Computed values

tetragonal potassium sodium copper oxide KNa2CuO2 (I4mm, tetragonal), pressure: 8 GPa / PBEsol (remark: doubtful) / directional harmonic mean hole mass ⟨1/m_h*⟩⁻¹: 2.283 m₀
cuprite (Cu2O) / MS2 / directional harmonic mean hole mass ⟨1/m_h*⟩⁻¹: 0.319 m₀ [experimental value: hole mass 0.58 m_e (cuprite)]
Mg3STe2 (I-4m2) / PBEsol+D3 / directional harmonic mean hole mass ⟨1/m_h*⟩⁻¹: 0.473 m₀ / G_H: 12.60 GPa / Young's modulus E in the Hill approximation: 34.72 GPa / C11: 72.14 GPa / C12: 34.77 GPa
tetragonal ordered CdS0.5Se0.5 (P-4m2, tetragonal) / PBEsol / directional harmonic mean hole mass ⟨1/m_h*⟩⁻¹: 0.206 m₀
cubic K4H3Br (Pm-3m, cubic) / PBEsol (remark: doubtful) / directional harmonic mean hole mass ⟨1/m_h*⟩⁻¹: 4.771 m₀
trigonal HfSiC2 (P3m1, trigonal) / PBEsol / directional harmonic mean hole mass ⟨1/m_h*⟩⁻¹: 0.930 m₀ / G_H: 62.57 GPa / Young's modulus E in the Hill approximation: 167.5 GPa / C11: 288.6 GPa / C12: 103.0 GPa
tetragonal ordered Ge0.5Si0.5O2 (I-4, tetragonal) / r2SCAN (remark: doubtful) / directional harmonic mean hole mass ⟨1/m_h*⟩⁻¹: 5.635 m₀
cubic beryllium zinc sulfide BeZn3S4 (P-43m, cubic) / PBEsol / directional harmonic mean hole mass ⟨1/m_h*⟩⁻¹: 0.452 m₀ / G_H: 40.47 GPa / Young's modulus E in the Hill approximation: 104.5 GPa / maximum phonon frequency at Γ (simulation cell): 506.9 cm-1 / mixing energy relative to ZnS and BeS in the F-43m structure: 17.95 meV/atom / VRH Poisson's ratio: 0.291
famatinite-type In0.25Ga0.75P / PBEsol / directional harmonic mean hole mass ⟨1/m_h*⟩⁻¹: 0.200 m₀ / G_H: 46.48 GPa / Young's modulus E in the Hill approximation: 116.7 GPa / C11: 122.3 GPa / C12: 57.92 GPa
delafossite CuYO2 (R-3m, rhombohedral) / PBE+U (remark: doubtful) / directional harmonic mean hole mass ⟨1/m_h*⟩⁻¹: 2.857 m₀
rhombohedral potassium zinc arsenide K4ZnAs2 (R-3m, rhombohedral), pressure: 1 GPa / TASK (remark: doubtful) / directional harmonic mean hole mass ⟨1/m_h*⟩⁻¹: 3.427 m₀
cadmoselite (CdSe) / PBEsol / directional harmonic mean hole mass ⟨1/m_h*⟩⁻¹: 0.165 m₀ [experimental value: hole mass 0.6 m_e]
monoclinic barium magnesium bismuth arsenide BaMg2BiAs (C2/m, monoclinic) / optB88-vdW / directional harmonic mean hole mass ⟨1/m_h*⟩⁻¹: 0.144 m₀
wurtzite AlN (P63mc), -1% biaxial strain in the (0001) plane / PBE / directional harmonic mean hole mass ⟨1/m_h*⟩⁻¹: 0.764 m₀ / strain energy per atom: 3.133 meV/atom / half-trace of the in-plane stress tensor (compression negative): -4.680 GPa
cubic perovskite CaCsF3 (Pm-3m, cubic) / PBE+D3(BJ) (remark: doubtful) / directional harmonic mean hole mass ⟨1/m_h*⟩⁻¹: 3.652 m₀
Mg3CdSe4 (P-43m) / mBJ / directional harmonic mean hole mass ⟨1/m_h*⟩⁻¹: 0.613 m₀